r2SCAN+rVV10 gives Mo6NaSe8 (No. 148) (under 2 GPa) a volume of 20.1 Å³ per atom. Measurements on Mo6NaSe8 (R-3) at ambient pressure find a volume of 20.66 Å³/atom (300 K, diffraction).